We ran DFT (r2SCAN) on orthorhombic GaGeVO₅ (Pnma) and found that its shear modulus is 51 GPa and its Young's modulus is 137 GPa.

We ran r²SCANh on Cu16In8Al7ReS32 (P-4) and found that its volume is 19.8 Å³/atom.

When double perovskite Ca₂AlNbO₆ is calculated with DFT (r2SCAN), the shear modulus is 110 GPa and the Young's modulus is 277 GPa.

We ran r²SCAN+rVV10, against HSE06's band edges on Y substituting for Ca in tetragonal Ca₄CdO₅ (I4/m) and found that its defect's donor level, below the conduction-band bottom is 0.16 eV and its defect's deepest level, from the nearer band edge is 0.16 eV.

In the lab, Zn2TaN3 (alloy, P63mc) shows a band gap of 2.4 eV (film, UV-Vis absorption). We ran hybrid DFT (HSE06) on orthorhombic Zn₂TaN₃ (Cmc2₁) and found that its computed band gap is 3.49 eV.

We ran r²SCAN+rVV10 on a (101̄0)-oriented surface of NiAs-type PdSb and found that its work function is 4.73 eV.

We ran DFT (r2SCAN) on a (331)-oriented surface of pyrochlore Tl₂Rh₂O₇ and found that its surface energy is 1.31 J/m2.

When Cu5Sb4Te5 (Imm2) is calculated with DFT (r2SCAN), the formation energy is -0.09 eV/atom.

When tetragonal La₂FeO₄ (I4/mmm) is calculated with DFT (r2SCAN), the bulk modulus is 135 GPa.

When monoclinic MnRh₂Hg (P2₁/m) is calculated with DFT (r2SCAN), the density is 12.20 g/cm³, the energy above competing phases is 113 meV/atom, the cohesive energy is 3.77 eV/atom and the states at Fermi level is 0.71 per eV per atom.

We ran DFT (r2SCAN) on cubic V₇Te (Im3̄m) and found that its volume is 14.1 Å³/atom.

Measurements on Gd2Ge2O7 (phase not stated) find a density of 6.7 g/cm³. When monoclinic Gd₂Ge₂O₇ (C2/m) is calculated with hybrid DFT (HSE06), the computed least direct gap is 5.78 eV, the computed band gap with spin-orbit coupling is 5.77 eV, the density is 5.92 g/cm³ and the energy above competing phases is -35 meV/atom.

We ran r²SCAN+rVV10 on Zn4TeSe3 (P3m1) and found that its bulk modulus is 63 GPa.

We ran DFT (r2SCAN) on Ca2Pd5O12 (P-1) and found that its energy above competing phases is 44 meV/atom and its cohesive energy is 4.18 eV/atom.

We ran DFT (r2SCAN) on a (111)-oriented surface of tetragonal V₂O₅ (P4₂/mbc) and found that its adsorption energy of whole CH4 in r2SCAN is -0.08 eV.

When rhombohedral ScIn₂O₂ (R3̄m) is calculated with DFT (r2SCAN), the shear modulus is 27 GPa and the Young's modulus is 72 GPa.